Calculations on the (101̄0) facet of Nb₂ZnAl₃ (space group #194) (thickness t = 13.3 Å) with DFT-HSE06 yield a work function φ of 4.2 eV. Calculations on La₂Pt₄InSi₃ (space group #21) with DFT-PBEsol yield an electronic density of states near the Fermi level (within about 0.4 eV) of 0.535 states/eV per atom. Calculations on the (110) surface of TaIrGe (space group F-43m) (12.6 Å film) with DFT-HSE06 yield an E_vac − E_CBM of 4.4 eV. With MS-PBEl, we obtain for the (110) surface of WRh (space group P4/mmm) (11.6 Å film) (remark: doubtful: it includes the strain energy of another functional's geometry) an E_surf of 3.4 J/m^2. With PET-MAD-S 1.6 (machine-learned potential), we obtain for MgY₂ZnCd₃ (space group #8) an E_form of -0.3 eV/atom. With DFT-PBEsol, we obtain for Ba substituting for Rb in RbF2 (space group I4/mmm) (1 in 8) a substitutional energy of -6.0 eV. With DFT-HSE06, we obtain for SnTiO₃ (space group #11) a calculated band gap of 3.5 eV. In experiments on SnTiO3 (R-3), the band gap is 1.82 eV (powder, diffuse reflectance). Calculations on the (112̄0) facet of Cs₄KH₅ (space group #166) (thickness t = 8.6 Å) with N12-SX yield an E_vac − E_CBM of 0.8 eV. With DFT-PBEsol, we obtain for Rb₂K₂AuBr₂Cl (space group #10) an arithmetic mean of the Voigt and Reuss shear moduli of 7.19 GPa, a modulus of elasticity (Hill average) of 18.51 GPa, a maximum zone-centre vibrational frequency of the computational cell of 127.4 cm-1, a mixing energy relative to Rb₄AuBr₂Cl and K₄AuBr₂Cl in the P2/m structure of 4.150 meV per atom, a Hill-averaged Poisson ratio of 0.286 and an aggregate compressional wave velocity V_P of 2.577 km s⁻¹. Calculations on a V_Al⁰ center (11-fold site) in Ir₂CoAl₄ (space group #166) (28-atom simulation cell) with r2SCAN+rVV10 yield an electronic density of states near the Fermi level (within about 0.4 eV) of 0.531 states/eV per atom. Calculations on MgZn₅Ge₃O₁₂ (space group #1) with r2SCAN+D3(BJ)-ATM yield a ⟨ε_∞⟩ of 3.173 and a mean long-wavelength refractive index of 1.781. Calculations on InAt₃ (space group #12) with DFT (LDA) yield an electron effective mass of 0.14 mₑ.